Task: estimate the HSE06 result for orthorhombic ScGe2TaO6 in Amm2.
Answer: calculated bandgap 4.02 eV

Q: What does OFR2 give for tetragonal BeGeAs2 in I-42d?
A: The calculated bandgap is 0.77 eV.

Task: estimate the PBEsol+D3(BJ) result for cubic sodium thioarsenate in I-43m.
Answer: calculated bandgap 1.22 eV

Q: What does M05-2X give for Mg3Cd3Zn2O8 in P4mm?
A: The calculated bandgap is 5.24 eV.

Task: estimate the TASK result for tetragonal CsRbCaCl4 in I4mm (-1.2% (001) biaxial strain).
Answer: calculated bandgap 7.37 eV

Task: estimate the r2SCAN result for Ta5Ge in Cmmm.
Answer: calculated bandgap 0.00 eV

Q: What does HSE06 give for monoclinic CsZnAs in C2/m?
A: The calculated bandgap is 1.70 eV.

Task: estimate the DD-RSH-CAM result for tetragonal Rb2NbSeBrCl4 in I4mm.
Answer: calculated bandgap 3.92 eV

Q: What does evGW0@PBEsol give for triclinic K4PdP2S8 in P-1?
A: The calculated bandgap is 3.68 eV.

Q: What does HISS give for trigonal ScInAl2O6 in P-3m1?
A: The calculated bandgap is 5.94 eV.

Task: estimate the HSE12s result for orthorhombic Li3Y6Al2In in Immm.
Answer: calculated bandgap 0.00 eV

Task: estimate the HSE06 result for monoclinic InScGe2O7 in C2 (using the YScGe2O7 cell parameters).
Answer: calculated bandgap 4.50 eV

Q: What does TASK give for La3CuGe3 in Imm2 (-1% biaxial strain in the (001) plane)?
A: The calculated bandgap is 0.00 eV.

Q: What does MS0 give for monoclinic Pb2CdSn3S6 in C2/m?
A: The calculated bandgap is 0.63 eV.

Task: estimate the HSE06 result for rhombohedral rubidium chloride in R3m.
Answer: calculated bandgap 6.00 eV
In the lab, RbCl (Fm-3m) shows a band gap of 8.3 eV.

Q: What does vdW-DF2 give for monoclinic BaCaPtO3 in C2/m (using the BaSrPtO3 cell parameters)?
A: The calculated bandgap is 0.67 eV.

Task: estimate the HSE06 result for orthorhombic HfNbW2C4 in Pmm2.
Answer: calculated bandgap 0.00 eV

Task: estimate the LDA result for tetragonal LiCa2PSe in P4/mmm (-1.5% (001) biaxial strain).
Answer: calculated bandgap 1.14 eV

Task: estimate the ωB97X result for ilmenite-type magnesium metagermanate.
Answer: calculated bandgap 11.22 eV
When MgGeO3 (Pbca) is measured, the optical gap is 5.68 eV (polycrystal, 295 K, diffuse reflectance).

Task: estimate the r2SCAN result for cubic SnTaF6 in Fm-3m.
Answer: calculated bandgap 0.00 eV

Q: What does r2SCAN give for hexagonal Ba2CuAu in P6_3/mmc?
A: The calculated bandgap is 0.00 eV.

Q: What does WC give for Si2CGe in I-42d?
A: The calculated bandgap is 0.47 eV.

Task: estimate the HSE06 result for Li3NbO4 in I4/mmm.
Answer: calculated bandgap 2.67 eV

Task: estimate the HSE06 result for rhombohedral indium sulfide in R-3c.
Answer: calculated bandgap 1.40 eV
In experiments on In2S3 (I41/amd), the band gap is 2.12 eV (powder, optical characterisation).